compound, symmetry, system, theory, remark, formation energy [eV/atom], measured
RhCo₂, P3̄m1, -, RPBE, doubtful: it includes the strain energy of another functional's geometry, 0.06, -
MnZnPCl, R3m, -, PBE+D3(BJ), not the ground state, -0.33, -
beta-ZrSi, Cmcm, -, DFT-PBE, doubtful: it includes the strain energy of another functional's geometry, -0.95, "ZrSi (FeB type, Pnma): formation enthalpy = -37 kcal/mol (298 K)"
ZnCdSi₂Bi₄, I4̄, -, r2SCAN+SOC, doubtful: it includes the strain energy of another functional's geometry, 0.23, -
zinc-blende gallium(III) phosphide, F4̄3m, -, PBE+D3, doubtful: it includes the strain energy of another functional's geometry, -0.44, "formation enthalpy = -103.2 kJ/mol (298 K, tin solution calorimetry)"
Sn₂PtS₂Se₄, Cm, "freestanding sheet, 1 layer", PET-OMat-S+D3(BJ) (machine-learned potential), -, -0.33, -
TiVP₂Te₆, C2, -, DFT (LDA), doubtful: it includes the strain energy of another functional's geometry, -0.10, -
B32 LiZn, -, -, DFT (r2SCAN), doubtful: it includes the strain energy of another functional's geometry, -0.21, -
Hf2P3I3, Pm, "sheet, 1 layer", DFT-PBE, doubtful: it includes the strain energy of another functional's geometry, -0.44, -
ZrTiSi₄, Amm2, -, DFT-PBEsol, -, -0.71, -
CoNiB₂, Amm2, -, DFT-PBE, doubtful: it includes the strain energy of another functional's geometry, -0.30, -
NaLiTi₄O₈, F4̄3m, -, AM05, -, -2.96, -
Y4O3S3, Pm, -, DFT (r2SCAN), doubtful: it includes the strain energy of another functional's geometry, -3.12, -
ZrTiGe₂O₈, Immm, -, DFT (r2SCAN), -, -2.60, -
HfZrN₂, P6̄m2, -, DFT-PBE, -, -1.72, -
Na₂ReIBr₅, -, freestanding sheet, DFT-PBEsol, -, -0.93, -
MnCoFe₃Ni₃, P4̄m2, -, DFT (r2SCAN), doubtful: it includes the strain energy of another functional's geometry, -0.02, -
MnFeNi, P3m1, -, DFT-PBEsol, -, 0.02, -
Na2Li2Ta3NbO12, R3, -, DFT-PBE, doubtful: it includes the strain energy of another functional's geometry, -2.63, -
MnP-type platinum silicide, -, -, DFT (LDA), doubtful: it includes the strain energy of another functional's geometry, -0.71, "formation enthalpy = -120 kJ/mol, or -0.62 eV/atom (298.15 K)"
3C-aluminum nitride, -, -, PBE+D3(BJ), doubtful: it includes the strain energy of another functional's geometry, -1.51, "AlN (hexagonal, P63mc): formation enthalpy = -318 kJ/mol (298 K)"
Cr₂F₃Cl₃, R3, "freestanding sheet, 1 layer", rev-vdW-DF2, -, -1.86, -
WMo, Cmmm, -, DFT-PBEsol, doubtful: it includes the strain energy of another functional's geometry, 0.02, -
ZrSnSe₄, C2/m, -, PET-OMAD-S (machine-learned potential), doubtful: it includes the strain energy of another functional's geometry, -0.79, -
SiGe3P4Br4, C2, -, DFT-PBE, doubtful: it includes the strain energy of another functional's geometry, 0.02, -
NaMnF₄, P2₁/c, -, DFT-PBE, -, -2.58, -
PdAuCu2Sn2, I4mm, -, DFT-PBE, -, -0.18, -
GaAlP2, R3m, -, DFT-PBE, -, -0.52, -
InAlGa₂O₆, R3, -, MACE-MPA-0 (machine-learned potential), -, -2.19, -
In₄Se₃S, C2/m, "freestanding sheet, 1 layer", PBE+D3(BJ), -, -0.44, -
hafnium tetrachloride, P2/c, -, optB88-vdW, -, -2.22, "formation enthalpy = -237 kcal/mol, or -2.06 eV/atom (298 K)"
r-TiAl₂, -, -, DFT-PBEsol, -, -0.44, -